Calculated properties

When TaSbO3 (C2/m) (start: r²SCAN) is calculated with G0W0 from r²SCAN, the smallest direct quasiparticle gap from G0W0 on top of r2SCAN is 1.93 eV and the G₀W₀/r²SCAN gap difference Eg(direct) − Eg(fundamental) is 0.10 eV.

When Cs2KCoF6 (Fm-3m) is calculated with G0W0 from r²SCAN, the smallest direct quasiparticle gap from G0W0 on top of r2SCAN is 5.71 eV and the G₀W₀/r²SCAN gap difference Eg(direct) − Eg(fundamental) is 0.00 eV.

We ran G0W0 from r²SCAN on AuLi3S2 (P4_2/mcm) (start: r²SCAN) and found that its smallest direct quasiparticle gap from G0W0 on top of r2SCAN is 3.75 eV and its G₀W₀/r²SCAN gap difference Eg(direct) − Eg(fundamental) is 0.46 eV.

We ran G0W0 from r²SCAN on PdCs2Se4 (C2/m) (start: r²SCAN) and found that its smallest direct quasiparticle gap from G0W0 on top of r2SCAN is 1.77 eV and its G₀W₀/r²SCAN gap difference Eg(direct) − Eg(fundamental) is 0.12 eV.

We ran G0W0 from r²SCAN on HfSr2GeO6 (C2/m) (start: r²SCAN) and found that its smallest direct quasiparticle gap from G0W0 on top of r2SCAN is 7.28 eV and its G₀W₀/r²SCAN gap difference Eg(direct) − Eg(fundamental) is 0.05 eV.

We ran G0W0 from r²SCAN on potassium tetrathioantimonate (I-43m) (start: r²SCAN) and found that its smallest direct quasiparticle gap from G0W0 on top of r2SCAN is 4.49 eV and its G₀W₀/r²SCAN gap difference Eg(direct) − Eg(fundamental) is 0.21 eV.

When triboron silicide (P2/m) (start: r²SCAN) is calculated with G0W0 from r²SCAN, the smallest direct quasiparticle gap from G0W0 on top of r2SCAN is 2.30 eV and the G₀W₀/r²SCAN gap difference Eg(direct) − Eg(fundamental) is 0.04 eV. Experiment gives SiB3 (Imma) a band gap of 2.0 eV (diffuse reflectance).

We ran G0W0 from r²SCAN on HfOS (P213) and found that its smallest direct quasiparticle gap from G0W0 on top of r2SCAN is 5.10 eV and its G₀W₀/r²SCAN gap difference Eg(direct) − Eg(fundamental) is 0.74 eV.

We ran G0W0 from r²SCAN on Ho3NSe3 (C2/c) (remark: 4f levels left out) and found that its smallest direct quasiparticle gap from G0W0 on top of r2SCAN is 2.92 eV and its G₀W₀/r²SCAN gap difference Eg(direct) − Eg(fundamental) is 0.00 eV.

We ran G0W0 from r²SCAN on palladium(III) chloride (C2) (start: r²SCAN) and found that its smallest direct quasiparticle gap from G0W0 on top of r2SCAN is 0.81 eV and its G₀W₀/r²SCAN gap difference Eg(direct) − Eg(fundamental) is 0.03 eV.

We ran G0W0 from r²SCAN on ordered K2.5Na0.5P (Pmmn) and found that its smallest direct quasiparticle gap from G0W0 on top of r2SCAN is 1.19 eV and its G₀W₀/r²SCAN gap difference Eg(direct) − Eg(fundamental) is 0.03 eV.

We ran G0W0 from r²SCAN on Zr3N2Se2Br2 (P-3m1) (start: r²SCAN) and found that its smallest direct quasiparticle gap from G0W0 on top of r2SCAN is 2.08 eV and its G₀W₀/r²SCAN gap difference Eg(direct) − Eg(fundamental) is 0.95 eV.

We ran G0W0 from r²SCAN on TaHfBiS6 (R3) (start: r²SCAN) and found that its smallest direct quasiparticle gap from G0W0 on top of r2SCAN is 2.27 eV and its G₀W₀/r²SCAN gap difference Eg(direct) − Eg(fundamental) is 0.16 eV.

We ran G0W0 from r²SCAN on LiRbSiP2 (P4_222) and found that its smallest direct quasiparticle gap from G0W0 on top of r2SCAN is 2.84 eV and its G₀W₀/r²SCAN gap difference Eg(direct) − Eg(fundamental) is 0.34 eV.

We ran G0W0 from r²SCAN on scheelite lutetium orthoniobate (I4_1/a) and found that its smallest direct quasiparticle gap from G0W0 on top of r2SCAN is 5.94 eV and its G₀W₀/r²SCAN gap difference Eg(direct) − Eg(fundamental) is 0.10 eV.

When NaK2P (P6_3/mmc) is calculated with G0W0 from r²SCAN, the smallest direct quasiparticle gap from G0W0 on top of r2SCAN is 1.32 eV and the G₀W₀/r²SCAN gap difference Eg(direct) − Eg(fundamental) is 0.00 eV.